Compound	Symmetry	System	Functional	Remark	Result	lab value
Bi<sub>2</sub>Cu<sub>4</sub>InNi<sub>5</sub>	Cm, No. 8	with the lattice vectors of Ni<sub>5</sub>AgCu<sub>4</sub>Bi<sub>2</sub>	r²SCAN	-	calculated bandgap energy 0.00 eV	-
AuCs<sub>3</sub>Ge<sub>4</sub>	Pmmn, No. 59	+1.2% (001) biaxial strain	GGA-PBEsol	-	average volume per atom 35.9 A^3/atom	unstrained AuCs3Ge4 (Pmmn): volume 35.69 Å³/atom (diffraction)
Ag<sub>3</sub>V	I4/mmm, No. 139	-	LDA	not the ground state	average volume per atom 15.6 A^3/atom	-
C<sub>6</sub>H<sub>6</sub>O<sub>7</sub>	P2<sub>1</sub>2<sub>1</sub>2<sub>1</sub>, No. 19	-	r2SCAN+rVV10	-	directional harmonic mean hole mass ⟨1/m<sub>h</sub>*⟩⁻¹ 7.172 mₑ	-
Pt<sub>9</sub>RuW<sub>2</sub>	P4/mmm, No. 123	-	HSE	-	single-crystal elastic constant C33 384.0 GPa; single-crystal elastic constant C44 133.0 GPa; Voigt-Reuss-Hill Poisson ratio ν<sub>VRH</sub> 0.341; longitudinal wave velocity of the polycrystalline aggregate 4.573 km s⁻¹; transverse elastic wave velocity in the polycrystal 2.248 km s⁻¹; elastic Debye temperature θ<sub>D</sub> 304.5 K	-
ordered LiSrAs<sub>0.75</sub>P<sub>0.25</sub>	Pm, No. 6	pressure: 3 GPa	BEEF-vdW	-	directional harmonic mean hole mass ⟨1/m<sub>h</sub>*⟩⁻¹ 0.339 mₑ	-
Ti<sub>4</sub>HfC<sub>4</sub>P	I4/mmm, No. 139	-	MACE-MPA-0 (machine-learned potential)	-	VRH shear modulus G 140.9 GPa; Hill-averaged Young's modulus 339.8 GPa; single-crystal elastic constant C11 365.0 GPa; single-crystal elastic constant C12 135.7 GPa; single-crystal elastic constant C13 57.15 GPa; single-crystal elastic constant C33 503.8 GPa	-
La<sub>4</sub>PTe<sub>3</sub>	R-3m, No. 166	-	PET-OMat-S (machine-learned potential)	without LO-TO splitting	highest optical phonon frequency at Γ 235 cm-1	-
B2 RhGa	Pm-3m	-	HSE	-	N(E) within ~0.2 eV of E<sub>F</sub> 0.223 states/eV per atom; avg. Fermi velocity v<sub>F</sub> 7.518 10⁵ m/s	-
CuSrBaP<sub>2</sub>	Cmc2<sub>1</sub>, No. 36	-	HSE	-	N(E) within ~0.2 eV of E<sub>F</sub> 0.411 states/eV per atom	-
Ba<sub>3</sub>As<sub>2</sub>Sb	P-62m, No. 189	-3.6% biaxial strain in (10-10), no Poisson relaxation	HSE	doubtful: two programs disagree under PBEsol	elastic strain energy 25.15 meV atom⁻¹	-
Cu2TiSeTe2	Cmc21	-	GGA-PBEsol	-	average volume per atom 20.4 A^3/atom	-
Cu4Ag2PdIn3Sn2	Pm	+2% uniaxial strain along [001]	GGA-PBEsol	-	average volume per atom 19.1 A^3/atom	-
Ti2CoNiGe2	Pmc21	-	GGA-PBEsol	-	average volume per atom 13.4 A^3/atom	-
LuBr<sub>3</sub>	P6<sub>3</sub>/m, No. 176	-	MS0	doubtful	directional harmonic mean hole mass ⟨1/m<sub>h</sub>*⟩⁻¹ 0.713 mₑ	-
NpO2F2	R-3m	-	MACE-MPA-0+D3(BJ) (machine-learned potential)	-	average volume per atom 15.5 A^3/atom	-
K2CoF6	Fm-3m	-	r²SCAN	-	largest atomic spin magnetic moment 3.456 μ_B	-
Be<sub>4</sub>RbAs<sub>3</sub>	P4/mmm, No. 123	-	r²SCAN	-	VRH shear modulus G 35.45 GPa; Hill-averaged Young's modulus 85.90 GPa; single-crystal elastic constant C11 141.7 GPa; single-crystal elastic constant C12 6.90 GPa; single-crystal elastic constant C13 21.06 GPa	-
Ga<sub>3</sub>Co<sub>4</sub>Cr	P4/mmm, No. 123	pressure: 12 GPa	r²SCAN	-	N(E) within ~0.2 eV of E<sub>F</sub> 0.407 states/eV per atom; spin polarization near E<sub>F</sub> 55.95 %; largest atomic spin magnetic moment 1.719 μ_B; orbital moment of the most magnetic element -0.002 μ_B	-
Mg<sub>2</sub>Pb<sub>5</sub>Se<sub>2</sub>Te<sub>5</sub>	R3m, No. 160	+0.5% (0001) biaxial strain	GGA-PBEsol	-	calculated bandgap energy 0.40 eV	-
ordered Ag<sub>2</sub>FeSnSe<sub>3.5</sub>S<sub>0.5</sub>	Pm, No. 6	pressure: 4 GPa	r²SCAN	-	net magnetic moment μ 0.00 μB per atom	-
MoMg<sub>3</sub>N<sub>4</sub>	Pmn2<sub>1</sub>, No. 31	+0.75% (010) biaxial strain	r²SCAN	-	elastic strain energy 0.804 meV atom⁻¹; average in-plane stress (tensile positive) 1.501 GPa	-
HfMgN<sub>2</sub>	P3m1, No. 156	-	B3PW91	-	calculated min. direct gap 4.811 eV	-
scheelite-type MoCaO<sub>4</sub>	-	+2% biaxial strain in (001), no Poisson relaxation	GGA-PBEsol	without LO-TO splitting	highest optical phonon frequency at Γ 865 cm-1	unstrained MoCaO4 (scheelite, I41/a): highest zone-centre phonon 880 cm⁻¹ (powder, Raman)
NaBaHgSb	F-43m	-	PET-OMat-S+D3(BJ) (machine-learned potential)	-	longitudinal wave velocity of the polycrystalline aggregate 2.662 km s⁻¹; transverse elastic wave velocity in the polycrystal 1.393 km s⁻¹; elastic Debye temperature θ<sub>D</sub> 146.8 K	-
CuSc<sub>3</sub>	Cmcm, No. 63	-	r²SCAN	-	average volume per atom 21.3 A^3/atom	-
Si4NbC3N2	R-3m	-	SevenNet-0 (machine-learned potential)	-	VRH shear modulus G 56.39 GPa; Hill-averaged Young's modulus 159.9 GPa; single-crystal elastic constant C11 520.8 GPa; single-crystal elastic constant C12 274.4 GPa; single-crystal elastic constant C13 174.4 GPa; single-crystal elastic constant C33 623.2 GPa	-
BaNiIrSi2	I-4m2	on the lattice of BaPtIrSi2	r²SCAN	-	average nearest-neighbor distance ⟨d<sub>NN</sub>⟩ 2.578 Å; mean distance between the nickel site and the 4 closest atoms 2.341 Å	-
NiPd<sub>2</sub>Si<sub>4</sub>	C2/m, No. 12	under uniaxial strain of -1.6% in the [100] direction	r²SCAN	-	average volume per atom 14.7 A^3/atom	-
AlMo<sub>4</sub>W<sub>2</sub>Ti	R3m, No. 160	-	GGA-PBEsol	-	N(E) within ~0.4 eV of E<sub>F</sub> 0.823 states/eV per atom	-
Bi<sub>2</sub>Ca<sub>5</sub>O<sub>2</sub>	P4/mmm, No. 123	-	r²SCAN	-	directional harmonic mean hole mass ⟨1/m<sub>h</sub>*⟩⁻¹ 0.222 mₑ	-
SnHfMoS6	P3m1	at 6 GPa	HSE	-	N(E) within ~0.2 eV of E<sub>F</sub> 0.133 states/eV per atom	-